Calculated properties

Compound; Symmetry; System; Theory; Remark; Result; measured
Ga2Al6As5Sb3; Cm, monoclinic; -; HSE06; -; "calculated maximum gap around the Fermi energy 0.816 eV; calculated energy of the lowest unoccupied state relative to the highest occupied state 0.816 eV"; -
NaCl-type tin monotelluride; -; -; HSE06; -; "calculated maximum gap around the Fermi energy 0.236 eV; calculated energy of the lowest unoccupied state relative to the highest occupied state 0.236 eV"; band gap 0.3 eV (NaCl type)
SnSSe; -; S-site Sb (Sb(S)) in a sheet, 1 of 12 replaced; HSE06; -; "calculated maximum gap around the Fermi energy 0.870 eV; calculated energy of the lowest unoccupied state relative to the highest occupied state 0.870 eV; net μ_spin per cell 1 μ_B; highest spin magnetic moment among all atomic sites 0.356 μ_B"; -
SrCaPI; R3m, rhombohedral; -; DD-RSH-CAM; -; "calculated maximum gap around the Fermi energy 2.786 eV; calculated energy of the lowest unoccupied state relative to the highest occupied state 2.786 eV"; -
AgCuCdSiS4; I-4, tetragonal; S-site Sb (Sb(S)), 1 of 16 replaced; HSE06; doubtful; "calculated maximum gap around the Fermi energy 0.813 eV; net μ_spin per cell 0.000 μ_B; highest spin magnetic moment among all atomic sites 0.000 μ_B"; -
Ir3Si7; Im-3m; neutral Si vacancy (next to 3 Ir and 1 Si), 40-atom cell; HSE06; -; "calculated maximum gap around the Fermi energy 0.581 eV; calculated energy of the lowest unoccupied state relative to the highest occupied state 0.000 eV"; -
Rb2AsH; Cmcm, orthorhombic; Rb-site Sr (Sr(Rb)), 1 of 16 replaced; r²SCAN+D3(BJ); doubtful: the moment doesn't fit the electron count, so bands are partly filled on this k-mesh; "calculated maximum gap around the Fermi energy 0.990 eV; calculated energy of the lowest unoccupied state relative to the highest occupied state 0.000 eV"; -
Ba2Bi2O7; Imma, orthorhombic; Bi-site As (As(Bi)) (site 1 of 2), 1 of 8 replaced; DD-RSH-CAM; -; "calculated maximum gap around the Fermi energy 2.196 eV; calculated energy of the lowest unoccupied state relative to the highest occupied state 2.196 eV"; -
Hg4Zn2Se3Te3; Pm, monoclinic; Hg-site Cd (Cd(Hg)) (site 4 of 4), 1 of 8 replaced; revPBE0; -; "calculated maximum gap around the Fermi energy 0.866 eV; calculated energy of the lowest unoccupied state relative to the highest occupied state 0.866 eV"; -
C; Fd-3m; P substituting for C, 1 in 32; r²SCAN+rVV10; -; "calculated maximum gap around the Fermi energy 3.843 eV; calculated energy of the lowest unoccupied state relative to the highest occupied state 0.000 eV"; undoped C (diamond, Fd-3m): band gap 5.47 eV (300 K)
PbTe2; Pa-3, cubic; neutral vacant Pb site (Va(Pb)), 24-atom simulation cell; HSE06; -; "calculated maximum gap around the Fermi energy 0.631 eV; calculated energy of the lowest unoccupied state relative to the highest occupied state 0.000 eV"; -
IrAsTe; P213, cubic; neutral Ir-on-As antisite (Ir(As)), 48-atom simulation cell; DD-r²SCANH; -; "calculated maximum gap around the Fermi energy 1.373 eV; calculated energy of the lowest unoccupied state relative to the highest occupied state 1.373 eV"; -
strontium tin oxide (SrSnO3); Imma, orthorhombic; Sn-site Ge (Ge(Sn)), 1 of 6 replaced; r²SCAN; -; "calculated maximum gap around the Fermi energy 2.342 eV; calculated energy of the lowest unoccupied state relative to the highest occupied state 2.342 eV"; undoped SrSnO3 (orthorhombic perovskite, Pnma): band gap 4.27 eV (indirect)
Ba2SrIn2As4; P-1, triclinic; -; HSE06; -; "calculated maximum gap around the Fermi energy 0.776 eV; calculated energy of the lowest unoccupied state relative to the highest occupied state 0.776 eV"; -
In3PAs2; P3m1, trigonal; neutral vacant As site (Va(As)) (site 1 of 4), 48-atom simulation cell; HSE06; -; "calculated maximum gap around the Fermi energy 0.236 eV; calculated energy of the lowest unoccupied state relative to the highest occupied state 0.000 eV"; undoped In3PAs2 (alloy, F-43m): band gap 0.7 eV (0 K, transmission edge and photoluminescence)
chalcopyrite copper indium ditelluride; -; Te-site Bi (Bi(Te)), 1 of 16 replaced; SOGGA11; -; "calculated maximum gap around the Fermi energy 0.224 eV; calculated energy of the lowest unoccupied state relative to the highest occupied state 0.000 eV"; undoped CuInTe2 (chalcopyrite, I-42d): band gap 0.95 eV (298 K)
In2Ga3Al2N7; Cm, monoclinic; Ga-site Si (Si(Ga)) (site 3 of 3), 11.1% Si doping; PBEsol; -; "calculated maximum gap around the Fermi energy 1.130 eV; calculated energy of the lowest unoccupied state relative to the highest occupied state 0.000 eV"; -
hexagonal perovskite barium nickel trioxide; -; Ni-site As (As(Ni)), 1 of 6 replaced; WC; -; "calculated maximum gap around the Fermi energy 0.944 eV; calculated energy of the lowest unoccupied state relative to the highest occupied state 0.000 eV"; -
Ra2MgSb2; Ibam, orthorhombic; Ra-site Ba (Ba(Ra)), 1 of 12 replaced; HSE06; -; "calculated maximum gap around the Fermi energy 1.294 eV; calculated energy of the lowest unoccupied state relative to the highest occupied state 1.294 eV"; -
Mg2ZrTiN4; P2/m; C substituting for N (next to 3 Mg, 1 Ti and 2 Zr), 1 in 16; HSE06; -; "calculated maximum gap around the Fermi energy 1.312 eV; calculated energy of the lowest unoccupied state relative to the highest occupied state 0.000 eV"; -
CaLa2ZrO6; P21/c, monoclinic; O-site F (F(O)) (site 3 of 3), 1 of 24 replaced; HSEsol; -; "calculated maximum gap around the Fermi energy 4.783 eV; calculated energy of the lowest unoccupied state relative to the highest occupied state 1.247 eV; net μ_spin per cell 1 μ_B; highest spin magnetic moment among all atomic sites 0.331 μ_B"; -
Lu2ScAlO6; R3, rhombohedral; -; DD-RSH-CAM; -; "calculated maximum gap around the Fermi energy 7.396 eV; calculated energy of the lowest unoccupied state relative to the highest occupied state 7.396 eV"; -
wolframite-type gallium orthoniobate; -; Nb-site vanadium, 1 of 8 replaced; HISS; -; "calculated maximum gap around the Fermi energy 4.926 eV; calculated energy of the lowest unoccupied state relative to the highest occupied state 4.926 eV"; -
LuGaB2O6; R-3, rhombohedral; O-site N (N(O)), 8.33% N doping; HSE06; -; "calculated maximum gap around the Fermi energy 3.115 eV; calculated energy of the lowest unoccupied state relative to the highest occupied state 3.115 eV; net μ_spin per cell 1 μ_B; highest spin magnetic moment among all atomic sites 0.505 μ_B"; -